- GaSBr (Pmn2₁): MACE-MPA-0+D3(BJ) (machine-learned potential) average volume per atom 26.5 Å³/atom
- Ra₂ZnSO₆ (Fm-3m): PET-MAD-S 1.6 (machine-learned potential) lowest q = 0 optical phonon frequency ν_opt (minus sign if imaginary) -96.15 cm⁻¹
- CdZn₃Se₄ (Pm), in the MgZn₃Se₄ lattice: GW (G₀W₀@HSE06) calculated band gap 2.61 eV; vs measured: CdZn3Se4 (alloy, F-43m): band gap 2.46 eV (film, 15 K, photoluminescence)
- V₃SnN (Pm-3m): PBEsol average volume per atom 12.6 Å³/atom
- CsYS₂ (P6₃/mmc): WC (remark: without LO-TO splitting) highest phonon wavenumber at q = 0 (without LO–TO splitting) 308 cm⁻¹
- RbCdIrCl₆ (P312): r2SCAN (remark: doubtful) harmonic mean of the directional hole effective masses 2.986 m_e
- Fe2GaB2 (Cmmm): LDA magnetic moment 0.47 μB per atom
- Mg3Pt2In (P4/mmm): PBEsol ΔEf -0.61 eV atom⁻¹